DFT results

ilmenite AgSbO3 [R-3] by DFT-PBEsol -> cell volume per atom 14 Å³ per atom; vs expt.: AgSbO3 (Fd-3m): volume 13.44 Å³/atom (298 K, diffraction)
cuprite Cu2O by DFT (r2SCAN) -> cell volume per atom 13 Å³ per atom; vs expt.: volume 12.96 Å³/atom (diffraction)
SiO2 [Ama2], +1% biaxial strain in the (100) plane by MACE-MPA-0 (machine-learned potential) -> cell volume per atom 16 Å³ per atom; vs expt.: unstrained SiO2 (P3121): volume 12.56 Å³/atom (diffraction)
Lu2NiVO6 [P2_1/c] by PBE+U -> cell volume per atom 11 Å³ per atom
CrTiN2 [P4/mmm] by DFT-PBEsol -> cell volume per atom 9 Å³ per atom
Pb2ZrTiO6 [P4mm] by DFT-PBEsol -> cell volume per atom 13 Å³ per atom
NdAlGe [I4_1md], -1.2% isotropic strain within the (001) plane by SevenNet-l3i5 (machine-learned potential) -> cell volume per atom 22 Å³ per atom
InGaAl2O6 [Pm] by SevenNet-0 (machine-learned potential) -> cell volume per atom 11 Å³ per atom
Sn2GeSi [R3m], -1.2% uniaxial strain along [11-20] by PET-MAD-S 1.6 (machine-learned potential) -> cell volume per atom 28 Å³ per atom
WMo2C3 [P-6m2], +1% uniaxial strain parallel to [1-100] by PET-MAD-S 1.6 (machine-learned potential) -> cell volume per atom 11 Å³ per atom
YCr5Fe7 [Imm2] by DFT-PBEsol -> cell volume per atom 12 Å³ per atom
WC-type NbN [P-6m2] by SevenNet-0 (machine-learned potential) -> cell volume per atom 11 Å³ per atom; vs expt.: volume 10.44 Å³/atom (diffraction)
CuGaTi2S6 [P4/mmm] by MACE-MPA-0 (machine-learned potential) -> cell volume per atom 20 Å³ per atom
Al5P3As2 [R3m] by GFN1-xTB (tight binding) -> cell volume per atom 21 Å³ per atom
Sc2TaNbSe6 [R3], at 0.5 GPa by DFT-PBE -> cell volume per atom 22 Å³ per atom
CsFe2SiAs [I4mm], +0.5% isotropic strain within the (001) plane by PET-OMat-S (machine-learned potential) (remark: doubtful: it relaxed to a cell whose proportions differ from the given one's by over 8%) -> cell volume per atom 23 Å³ per atom
H2TaNbSe6 [R3] by PBE+D3(BJ) -> cell volume per atom 19 Å³ per atom
Zn3InPAs2 [P-6m2] by PET-OMAD-S (machine-learned potential) -> cell volume per atom 20 Å³ per atom
WMo3N2 [Imm2], +1.6% isotropic strain within the (100) plane by PET-OMat-S (machine-learned potential) -> cell volume per atom 13 Å³ per atom
4H-SiC, -0.8% isotropic strain within the (11-20) plane by PET-OMAD-S (machine-learned potential) -> cell volume per atom 10 Å³ per atom; vs expt.: unstrained SiC (R3m): volume 10.33 Å³/atom (diffraction)
La5YO9 [P3m1], +2.4% isotropic strain within the (0001) plane by DFT-PBE -> cell volume per atom 16 Å³ per atom
In3GaPAs3 [Pm] by DFT (r2SCAN) -> cell volume per atom 26 Å³ per atom
SrCdH4 [Cmc2_1], at 2 GPa by r2SCAN+D3(BJ) -> cell volume per atom 12 Å³ per atom
Ti2SnGeO8 [Cmm2] by MACE-MPA-0 (machine-learned potential) -> cell volume per atom 11 Å³ per atom
Hg5S3SeTe [Imm2] by DFT (LDA) -> cell volume per atom 27 Å³ per atom
1T-SnSSe, +0.8% isotropic strain within the (0001) plane by PBE+D3 -> cell volume per atom 25 Å³ per atom
B2NP [P-6m2] by rev-vdW-DF2 -> cell volume per atom 12 Å³ per atom
TaNbCo6 [P4/mmm], -0.8% isotropic strain within the (001) plane by MACE-MPA-0 (machine-learned potential) -> cell volume per atom 12 Å³ per atom
NbTe2 [Pa-3] by PBE+D3(BJ) -> cell volume per atom 26 Å³ per atom; vs expt.: NbTe2 (C2/m): volume 26.20 Å³/atom (diffraction)
CaF2 [Fm-3m], +1% biaxial strain in the (001) plane by DFT-PBE -> cell volume per atom 14 Å³ per atom; vs expt.: unstrained CaF2 (Fm-3m): volume 13.59 Å³/atom (298 K, diffraction)
GeS [R3m] by DFT-PBEsol -> cell volume per atom 19 Å³ per atom; vs expt.: GeS (Pnma): volume 20.54 Å³/atom (diffraction)
TaNbC2 [P-6] by SevenNet-0 (machine-learned potential) -> cell volume per atom 12 Å³ per atom